W2MoO9 [P-3m1], +2.4% biaxial strain in the (0001) plane; GGA-PBE; energy relative to the unstrained cell 13.50 meV/atom; mean in-plane stress, positive in tension 6.692 GPa
Sc2InGaO6 [R3], +2% biaxial strain in the (11-20) plane; GGA-PBEsol; mean electron effective mass 0.46 electron masses
SnSi3C4 [Cm]; GGA-PBEsol (remark: without LO-TO splitting); highest zone-center phonon frequency 828 cm⁻¹
GaAl5P6 [Cm], +3% biaxial strain in the (100) plane, other dimensions held; GLLB-SC; hole mass (harmonic mean over directions) 0.389 m_e
Rb2PdC2 [P-3m1], on the lattice of K2PdC2; GGA-PBEsol; lowest optical phonon at the zone centre (negative if imaginary) 45.64 cm⁻¹; mean electronic relative permittivity 5.387; long-wavelength refractive index (mean over directions) 2.321
Cu2GaScO4 [P-3m1]; DFT-LDA; mean electron effective mass 0.46 electron masses
W3MoSe6Te2 [Pm], -2.4% biaxial strain in the (001) plane, other dimensions held; HSE06@PBE (remark: doubtful: the step to a band edge, which was taken from another method's bands, may not hold here); calculated band gap 1.20 eV
V4CP2 [P-62m]; SevenNet-l3i5 (machine-learned potential); formation energy -0.80 eV per atom
GdTi4Cu8 [I4/mmm]; PBE+U; net magnetic moment 0.00 μB per atom
pyrite-type PtAs2; LDA (VWN); calculated band gap 0.16 eV [experiment: band gap 0.55 eV]
ScF3 [Pm-3m]; DFT-LDA (remark: doubtful); hole mass (harmonic mean over directions) 3.281 m_e
LiMgAgSn [F-43m]; GGA-PBEsol; formation energy -0.30 eV per atom
TiBiRu2O6 [R3], +3% biaxial strain in the (11-20) plane, other dimensions held; vdW-DF-cx; density of states within about 0.2 eV of the Fermi level 0.557 states/eV per atom; spin polarisation near the Fermi level -61.89 %; largest spin moment on one atom 0.501 μB
rutile GeO2, at 4.5 GPa; PBEsol+U; calculated smallest direct gap 1.788 eV [experiment: GeO2 (rutile, P42/mnm) at ambient pressure: band gap 4.68 eV (10 K, optical absorption)]
thortveitite-type Cd2As2O7 [C2/m], -1.2% uniaxial strain along [001]; MACE-MPA-0 (machine-learned potential); energy relative to the unstrained cell 0.470 meV/atom; uniaxial stress, positive in tension -0.858 GPa
Cu2NiAg [F-43m], at 10 GPa; EAM (force field); volume 12.7 Å³ per atom